| formula | symmetry | case | theory | remark | result | measured |
|---|---|---|---|---|---|---|
| Hf4TiC5 | #12 | - | PBEsol | - | volume 11.9 Å³ per atom | - |
| PdNiGe | Pmn21 | neutral Pd vacancy (site 2 of 2), 24-atom cell | LDA | - | density of states within about 0.4 eV of the Fermi level 0.438 states/eV per atom | - |
| MgPt2Al | #4 | (001) slab, 14.9 Å slab | WC | - | work function 4.09 eV | - |
| ZrNBr | #59 | two-dimensional (2D) nanosheet, 2-layer-thick film | r2SCAN+D3(BJ) | - | cleavage energy 0.24 J/m² | - |
| InP | P4/nmm | - | PBE+D3 | - | mean Fermi velocity 3.842 10⁵ m/s | - |
| ZrC | - | (001)-cut slab, roughly 9 angstroms thick | RPBE | - | work function 3.53 eV | - |
| NaMo3Se3 | #176 | (0001) slab, 4.5 Å slab | PBE | - | electron affinity 4.25 eV | - |
| gamma-TiAl | #123 | In_Al center, 1/16 substitution | PBEsol | - | lattice constant a 2.802 Å; lattice constant c 4.059 Å; mean distance from the doped site to its 12 nearest neighbours 2.881 Å; change in volume per atom 1.018 % | - |
| Al3GaP4 | #8 | (010) slab, 5.8 Å slab | PBE0@PBE | - | theoretical smallest direct gap 2.651 eV | - |
| CdCuF4 | #140 | Ag_Cu center, 1/4 substitution | r2SCAN+rVV10 | - | net spin moment of the cell 2 μB; largest spin moment on one atom 0.774 μB | - |
| CaBe2As2 | #164 | (11-20) slab, 5.8 Å slab | WC | - | ionization potential 4.21 eV | - |
| Cu5Zn | P-3m1 | (10-10) surface, 4.4 Å film | PBEsol | doubtful | density of states within about 0.2 eV of the Fermi level 0.386 states/eV per atom | - |
| Ti4CrWN6 | #12 | - | TPSS | - | density of states within about 0.4 eV of the Fermi level 0.435 states/eV per atom; spin polarisation near the Fermi level -5.39 %; largest spin moment on one atom 2.135 μB | - |
| GeSi5N8 | Pm | neutral N vacancy (site 1 of 8), 28-atom cell | PBE | - | theoretical widest gap near the Fermi level 1.099 eV; theoretical gap between filled and empty levels 0.000 eV | - |
| α-cristobalite-like CO2 | #92 | (100) slab, 6.1 Å slab | LDA | - | electron affinity 4.41 eV | - |
| PbSi2 | #156 | (11-20) slab, 6.3 Å slab | rev-vdW-DF2 | - | density of states within about 0.2 eV of the Fermi level 0.320 states/eV per atom | - |
| WTe2 | - | sheet | LDA | - | theoretical band gap 1.24 eV | - |
| SrCuO2 | #63 | P_O center (3-fold site), 12.5% P substitution | LDA | - | density of states within about 0.4 eV of the Fermi level 0.253 states/eV per atom | - |
| RhPbBi | #46 | (010) slab, 6.7 Å slab | PBEsol | - | surface energy 0.49 J/m² | - |
| MgAg2 | #63 | (001) slab, 9.5 Å slab | PBEsol | - | density of states within about 0.2 eV of the Fermi level 0.313 states/eV per atom | - |
| In2BrI | #38 | two-dimensional (2D) nanosheet, 3-layer-thick film | rev-vdW-DF2 | doubtful | electron affinity 3.53 eV | - |
| MgZn4S5 | #82 | (100) slab, 4.3 Å slab | PBE | - | ionization potential 6.34 eV | - |
| TiPtSi | Pnma | neutral Pt-on-Ti antisite, 24-atom cell, from the pure elements | PW91 | doubtful: it includes the strain energy of another functional's geometry | formation energy 1.83 eV | - |
| WMoO6 | #38 | H_i^0 center, simulation box of 32 atoms | PBE | doubtful | net spin moment of the cell 0.000 μB; largest spin moment on one atom 0.000 μB | - |
| rock-salt TiC | - | (001) slab, 12.9 Å slab | revPBE | - | work function 4.38 eV | work function = 3.8 eV ((001) face, experiment quoted from Oshima et al.) |
| NbW3 | #65 | (010) slab, 9.0 Å slab | PBE | doubtful: it includes the strain energy of another functional's geometry | surface energy 3.04 J/m² | - |
| WMoN2 | #44 | (100) slab, 4.3 Å slab | rev-vdW-DF2 | - | work function 4.53 eV | - |
| Ag3Cd | #194 | (0001) slab, 9.6 Å slab | r2SCAN | doubtful: it includes the strain energy of another functional's geometry | surface energy 0.80 J/m² | - |
| GeSi6 | #1 | - | PBEsol | - | lattice constant a 3.875 Å; lattice constant b 6.700 Å; lattice constant c 11.60 Å | - |
| As2Sb2SeTe5 | Pm | sheet, 2 layers | PBEsol+D3(BJ) | - | theoretical band gap 0.41 eV | - |
| nickeline (NiAs) | P63/mmc | (11-20) surface, 3.6 Å film | LDA | - | work function 4.89 eV | - |
| KAlTe2 | #140 | - | LDA | doubtful: it includes the strain energy of another functional's geometry | formation energy -0.83 eV per atom | - |